DFT results

Y6RhAg5 in Cmmm by r²SCAN -> rigidity modulus 28.2 GPa, modulus of elasticity 75.5 GPa, Poisson's coefficient ν 0.34, density ρ 7.03 g/cm³, bulk modulus 77.4 GPa, universal anisotropy index A^U 0.10
C26H30Cu2N4O10 in P-1 by r2SCAN+rVV10 -> rigidity modulus 7.8 GPa, modulus of elasticity 20.5 GPa, Poisson's coefficient ν 0.32, density ρ 1.73 g/cm³, bulk modulus 15.1 GPa, universal anisotropy index A^U 4.8
Zr7O8N4 in P-1 by r²SCAN -> rigidity modulus 90.6 GPa, modulus of elasticity 234 GPa, Poisson's coefficient ν 0.29, density ρ 5.84 g/cm³, bulk modulus 183 GPa, universal anisotropy index A^U 0.48
CaIn₂O₆Ti in R3 by r²SCAN -> rigidity modulus 63.7 GPa, modulus of elasticity 169 GPa, Poisson's coefficient ν 0.33, density ρ 5.52 g/cm³, bulk modulus 162 GPa, universal anisotropy index A^U 0.34
AsNpSe in P2₁/m by r²SCAN -> rigidity modulus 48.4 GPa, modulus of elasticity 118 GPa, Poisson's coefficient ν 0.21, density ρ 9.15 g/cm³, bulk modulus 67.9 GPa, universal anisotropy index A^U 0.35
PtS₂ (platinum disulfide) in R-3m by r2SCAN+rVV10 -> rigidity modulus 28.6 GPa, modulus of elasticity 71.7 GPa, Poisson's coefficient ν 0.26, density ρ 7.45 g/cm³, bulk modulus 28.2 GPa, universal anisotropy index A^U 6.2; vs experiment: PtS2 (P-3m1): density 7.66 g/cm³ (298 K)
W3B2 in P4/mbm by r²SCAN -> rigidity modulus 195 GPa, modulus of elasticity 493 GPa, Poisson's coefficient ν 0.27, density ρ 16.6 g/cm³, bulk modulus 350 GPa, universal anisotropy index A^U 0.12
MgNd₂Ni₂ in P4/mbm by r²SCAN -> rigidity modulus 25.3 GPa, modulus of elasticity 67.1 GPa, Poisson's coefficient ν 0.33, density ρ 6.59 g/cm³, bulk modulus 64.6 GPa, universal anisotropy index A^U 0.80
Cu₅Pd in C2/m by r²SCAN -> rigidity modulus 53.6 GPa, modulus of elasticity 145 GPa, Poisson's coefficient ν 0.36, density ρ 9.72 g/cm³, bulk modulus 167 GPa, universal anisotropy index A^U 1.7
AgC₂Na in P4/mmm by r²SCAN -> rigidity modulus 20.2 GPa, modulus of elasticity 52.3 GPa, Poisson's coefficient ν 0.29, density ρ 3.50 g/cm³, bulk modulus 27.5 GPa, universal anisotropy index A^U 21
KOsF6 in R-3 by r²SCAN -> rigidity modulus 11.7 GPa, modulus of elasticity 29.6 GPa, Poisson's coefficient ν 0.26, density ρ 4.87 g/cm³, bulk modulus 20.5 GPa, universal anisotropy index A^U 0.45
SrGeO3 in P-1 by r²SCAN -> rigidity modulus 26.7 GPa, modulus of elasticity 71.2 GPa, Poisson's coefficient ν 0.34, density ρ 4.59 g/cm³, bulk modulus 71.6 GPa, universal anisotropy index A^U 3.1; vs experiment: density 4.47 g/cm³ (triclinic, direct density measurement); SrGeO3 (Pm-3m): bulk modulus 194 GPa (powder X-ray diffraction in a diamond anvil cell)
CP₂Sc₅ in Pbam by r²SCAN -> rigidity modulus 69.5 GPa, modulus of elasticity 170 GPa, Poisson's coefficient ν 0.22, density ρ 3.63 g/cm³, bulk modulus 98.2 GPa, universal anisotropy index A^U 0.82
Al₂La₃Zn₄ in C2/m by r²SCAN -> rigidity modulus 34.1 GPa, modulus of elasticity 85.7 GPa, Poisson's coefficient ν 0.26, density ρ 5.73 g/cm³, bulk modulus 57.9 GPa, universal anisotropy index A^U 0.52
MgGaAlF6 in P312 by r²SCAN -> rigidity modulus 16.7 GPa, modulus of elasticity 44.6 GPa, Poisson's coefficient ν 0.34, density ρ 3.08 g/cm³, bulk modulus 40.3 GPa, universal anisotropy index A^U 1.6
NiP₂ (nickel diphosphide) in Pnnm by r²SCAN -> rigidity modulus 101 GPa, modulus of elasticity 249 GPa, Poisson's coefficient ν 0.23, density ρ 4.87 g/cm³, bulk modulus 153 GPa, universal anisotropy index A^U 0.90; vs experiment: NiP2 (phase not stated): density 4.7 g/cm³ (synthesised at 65 kbar)